Crystal & Space group & System & experiment & Method & Remark & Result \\
\hline
RuRh4Ga2As & Pbam & - & - & DFT (r2SCAN) & - & formation energy per atom -0.47 eV per atom \\
sodium nickel palladium fluoride Na$_2$NiPdF$_6$ & Pc & - & - & r2SCAN+U & - & mass per unit volume 4.28 g/cm3 \\
hexagonal Al$_4$SiC$_4$ & - & - & volume 11.20 Å³/atom (298 K, diffraction) & DFT (r2SCAN) & - & V/N 11.2 Å³/atom \\
tungsten osmium carbide W$_9$Os$_2$C$_7$ & R$\bar{3}$m & - & - & DFT (r2SCAN) & - & V/N 11.4 Å³/atom \\
sodium lithium gold phosphide NaLiAu$_2$P$_2$ & P$\bar{3}$m1 & - & - & PBE, from the elastic constants & - & longitudinal sound velocity v$_l$ (polycrystalline average) 3.21 km/s; polycrystalline shear wave velocity v$_s$ 1.50 km/s; Debye characteristic temperature from elastic data 170 K \\
BaGe$_2$S$_5$ & P31m & - & - & r2SCANh & - & net magnetization 0.00 Bohr magnetons per atom \\
thallium manganese oxide TlMn$_7$O$_{12}$ & Im$\bar{3}$ & - & - & DFT (r2SCAN) & - & mass per unit volume 6.41 g/cm3; cohesion energy 4.84 eV per atom; DOS(E$_F$) 0.17 per eV per atom \\
TlBiFeO$_3$Br & P4/nmm & - & - & r2SCAN+U+rVV10 & - & net magnetization 0.00 Bohr magnetons per atom \\
antifluorite K$_2$S & - & - & - & HSE06's gap, shifted by Allen-Heine-Cardona theory (PBEsol) and a learned potential's expansion (of a structure that only it relaxed) & - & calculated forbidden energy gap at a temperature of 300 K 2.89 eV \\
ZrCoH3 & Cmcm & - & - & DFT (r2SCAN) & - & V/N 8.0 Å³/atom \\
barium platinum germanide BaPt$_3$Ge & P4/nmm & - & - & DFT (r2SCAN) & - & mass per unit volume 12.94 g/cm3; cohesion energy 5.31 eV per atom; DOS(E$_F$) 0.29 per eV per atom \\
intermetallic ZrCo$_2$Zn & Fm$\bar{3}$m & double counting: fixed, kelvin: 600 & - & PBEsol+DMFT at 600 K with a fixed double counting & - & magnetic-ion contribution to the states at the poorer edge of the DMFT gap (0 if there is no gap or a wide band sets it) 0.0 % \\
barium gadolinium bismuth oxide Ba$_2$GdBiO$_6$ & Fm$\bar{3}$m & - & - & DFT (r2SCAN) & - & mass per unit volume 7.52 g/cm3; E$_{compound}$ − E$_{competing}$ phases 11 meV atom⁻¹; cohesion energy 5.36 eV per atom \\
RuReCl6 & R3 & - & - & r2SCAN+rVV10 & - & net magnetization 0.00 Bohr magnetons per atom \\
Ta$_2$CSe$_2$ & P3m1 & - & - & r2SCAN+rVV10 & - & net magnetization 0.00 Bohr magnetons per atom \\
cerium zinc silicide CeZnSi & P6$_3$/mmc & - & - & DFT-PBE & - & net magnetization 0.00 Bohr magnetons per atom \\
barium cerium actinium oxide Ba$_3$CeAcO$_6$ & P3m1 & - & - & DFT (r2SCAN) & - & bulk elastic modulus 84 GPa \\
thallium lead chromium selenide TlPbCr$_3$Se$_6$ & C2 & - & - & r2SCAN fit to orders, mean field & - & mean-field Curie temperature from energy mapping 299 K \\
K$_3$VO$_3$S & P2$_1$/m & - & - & DFT-PBE & - & formation energy per atom -1.93 eV per atom \\
lithium iron titanium iodide LiFeTiI$_6$ & C2 & - & - & r2SCAN+U+rVV10 & - & formation energy per atom -0.87 eV per atom \\
Ba2TeCl3 & I4/mmm & - & - & hybrid DFT (HSE06) & - & calculated energy band gap 2.43 eV \\
intermetallic Tb$_2$PdAl$_3$ & Pmna & - & - & DFT-PBE & 4f moments left out & net magnetization 0.00 Bohr magnetons per atom \\
intermetallic Zr$_4$CoNi & I422 & - & - & DFT (r2SCAN) & - & shear elastic modulus 24 GPa; Young's modulus E 67 GPa \\
barium lanthanum oxide BaLa$_2$O$_4$ & Cc & - & - & hybrid DFT (HSE06) & - & calculated energy band gap 5.16 eV \\
intermetallic AgAu$_3$ & Pmmn & - & - & DFT (r2SCAN) & - & shear elastic modulus 25 GPa; Young's modulus E 70 GPa \\
cobalt boride Co$_2$B & I4/mcm & - & density 8100 kg/m³ & DFT (r2SCAN) & - & mass per unit volume 8.28 g/cm3; cohesion energy 5.40 eV per atom; DOS(E$_F$) 0.41 per eV per atom \\
KCuPtS3 & Cmcm & - & - & DFT-PBE & - & formation energy per atom -0.49 eV per atom \\
lutetium telluride Lu$_2$Te$_3$ & Fddd & - & - & r2SCAN+rVV10 & - & V/N 32.5 Å³/atom \\
Mg$_2$AsN$_3$ & Cc & - & - & an optimally tuned hybrid with spin-orbit coupling & - & calculated energy band gap 4.16 eV \\
A15 V$_3$Sb & Pm$\bar{3}$n & - & - & DFT (LDA) & - & net magnetization 0.00 Bohr magnetons per atom \\
cesium copper fluoride Cs$_2$CuF$_5$ & I4/mmm & - & - & DFT-PBE & - & formation energy per atom -2.17 eV per atom \\
CdCN$_2$ & R$\bar{3}$m & - & - & TASK & - & calculated direct–fundamental bandgap difference (TASK) 0.59 eV \\